crystal & symmetry & case & functional & remark & ionization potential [eV] & measured \\
\hline
rocksalt tin selenide & - & (001) facet, 14.9 Å thick film & HSE & - & 3.97 & SnSe (orthorhombic (GeS-type, Pnma)): ionisation energy = 4.92 eV ((100) face, XPS secondary cut-off) \\
Bi2Sb2SeTe5 & - & sheet & LDA & - & 5.45 & - \\
CdZnO2 & R3m & (11-20) surface, 6.7 Å film & GGA-PBEsol & - & 5.80 & - \\
CdPdO$_2$ & Pmna & (110) facet, 5.3 Å thick film & GGA-PBEsol & - & 5.09 & - \\
marcasite-type osmium diphosphide & Pnnm & (010) facet, 5.9 Å thick film & r²SCAN & - & 5.27 & - \\
Ge$_2$SiH & - & 2D sheet & r²SCAN & - & 4.73 & - \\
Zr$_3$Se$_2$S$_4$ & - & 2D sheet & MS2 & - & 6.44 & - \\
magnesium silicon nitride & - & (110)-oriented slab, film thickness ~10 Å, plane indexed on the ordered lattice, Be replacing the outermost Mg atoms & HSE06@PBE & - & 7.24 & - \\
zinc-blende GaAs & F-43m & (110) surface, 4.0 Å film & PBE+D3(BJ) & - & 5.14 & ionisation energy = 5.5 eV (zinc blende, single crystal, (110) face, cleaved in UHV) \\
Ga$_3$Te$_2$Se & - & 2D sheet & LDA & doubtful & 5.43 & - \\
ScAlN$_2$ & P4/mmm & (110) facet, 4.3 Å thick film & HSEsol & - & 4.20 & - \\
alpha-PbO & P4/nmm & sheet, 3 layers & HSE06@PBE & - & 4.88 & - \\